{"compound": "AgNbSiS₄", "space_group": "Pmma, no. 51", "method": "r2SCAN+rVV10", "average volume per atom [Å³ per atom]": 19.4}
{"compound": "SiTeO₅", "space_group": "C2, no. 5", "method": "r2SCAN+rVV10", "average volume per atom [Å³ per atom]": 12.7}
{"compound": "InAlHfO₅", "space_group": "P-1, no. 2", "method": "r2SCAN+rVV10", "average volume per atom [Å³ per atom]": 12.4}
{"compound": "Sc₂SnO₅", "space_group": "P-1, no. 2", "method": "r2SCAN+rVV10", "average volume per atom [Å³ per atom]": 11.6}
{"compound": "NiCo₂SnO₆", "space_group": "P-1, no. 2", "method": "r2SCAN+U+rVV10", "average volume per atom [Å³ per atom]": 10.5}
{"compound": "Ca₇B₂", "space_group": "R-3, no. 148", "method": "r2SCAN", "average volume per atom [Å³ per atom]": 35.1}
{"compound": "GaSi₅", "space_group": "R-3m, no. 166", "method": "r2SCAN", "average volume per atom [Å³ per atom]": 20.1}
{"compound": "MnNb₁₁O₁₂", "space_group": "I4/mmm, no. 139", "method": "r2SCAN", "average volume per atom [Å³ per atom]": 12.4}
{"compound": "Mo2O5", "space_group": "P-1", "method": "HSE06", "average volume per atom [Å³ per atom]": 16.0}
{"compound": "S", "space_group": "Pnnm", "method": "r2SCAN+D4", "average volume per atom [Å³ per atom]": 26.1, "lab value": "volume = 26.05 Å³/atom (diffraction)"}
{"compound": "LaAg₃SnO₅", "space_group": "P2, no. 3", "method": "r2SCAN+rVV10", "average volume per atom [Å³ per atom]": 15.3}
{"compound": "SnNbO₃", "space_group": "P-1, no. 2", "method": "r2SCAN+rVV10", "average volume per atom [Å³ per atom]": 14.9}
{"compound": "AlPO₄", "space_group": "P-6m2, no. 187", "method": "SCAN", "average volume per atom [Å³ per atom]": 15.0, "lab value": "AlPO4 (P3121): volume = 12.86 Å³/atom (diffraction)"}
{"compound": "Al3NbO6", "space_group": "P21/m", "method": "r2SCAN", "average volume per atom [Å³ per atom]": 10.2}
{"compound": "NaAgFe₂S₄", "space_group": "Pc, no. 7", "method": "HSE06", "average volume per atom [Å³ per atom]": 22.5}
{"compound": "BiCrGeO5", "space_group": "P21/c", "method": "r2SCAN+U+rVV10", "average volume per atom [Å³ per atom]": 11.6}
{"compound": "Pr2Cd3Sb4", "space_group": "Cmcm", "method": "r2SCAN+rVV10", "average volume per atom [Å³ per atom]": 26.6}
{"compound": "CuSiO₃", "space_group": "Cmcm, no. 63", "method": "r2SCAN+U", "average volume per atom [Å³ per atom]": 11.5, "lab value": "CuSiO3 (R-3): volume = 15.50 Å³/atom (diffraction)"}
{"compound": "Ti₂NbMo", "space_group": "F-43m, no. 216", "method": "r2SCAN", "average volume per atom [Å³ per atom]": 16.9}
{"compound": "Al2TeS5", "space_group": "P1", "method": "r2SCAN+rVV10", "average volume per atom [Å³ per atom]": 23.9}
{"compound": "ScMn₃Si", "space_group": "P2₁/m, no. 11", "method": "r2SCAN", "average volume per atom [Å³ per atom]": 15.8}
{"compound": "Be₃In₂O₄", "space_group": "Pca2₁, no. 29", "method": "r2SCAN", "average volume per atom [Å³ per atom]": 10.8}
{"compound": "Sr₂LaScO₅", "space_group": "C2, no. 5", "method": "r2SCAN", "average volume per atom [Å³ per atom]": 15.5}
{"compound": "BiW₂O₇", "space_group": "P-1, no. 2", "method": "r2SCAN+U", "average volume per atom [Å³ per atom]": 13.3}
{"compound": "ErCrCoSi₂", "space_group": "P4/nmm, no. 129", "method": "r2SCAN", "average volume per atom [Å³ per atom]": 15.5}
{"compound": "GeIr₂O₆", "space_group": "P2/c, no. 13", "method": "r2SCAN", "average volume per atom [Å³ per atom]": 10.2}
{"compound": "CoIr₂S₅", "space_group": "C2/m, no. 12", "method": "r2SCAN+rVV10", "average volume per atom [Å³ per atom]": 16.4}
{"compound": "Ti₃Ta₂NbMn₆Ge₅Si", "space_group": "Amm2, no. 38", "method": "r2SCAN", "average volume per atom [Å³ per atom]": 15.0}
{"compound": "BiNb2O7", "space_group": "P1", "method": "r2SCAN+rVV10", "average volume per atom [Å³ per atom]": 14.9}
{"compound": "ScNbSe₄", "space_group": "P2/c, no. 13", "method": "r2SCAN+rVV10", "average volume per atom [Å³ per atom]": 23.8}
{"compound": "Co₃Ga₂", "space_group": "I4/mmm, no. 139", "method": "r2SCAN+rVV10", "average volume per atom [Å³ per atom]": 11.5}
{"compound": "Al₂HfN₃", "space_group": "P-3m1, no. 164", "method": "r2SCAN", "average volume per atom [Å³ per atom]": 11.1}